crystal	symmetry	method	calculated Eg [eV]	experimental value
Se₃Te₂	Cc	DD-r2SCANH	1.33	Te0.4Se0.6 (alloy, P3121): band gap 1.25 eV (film, transmittance and reflectance)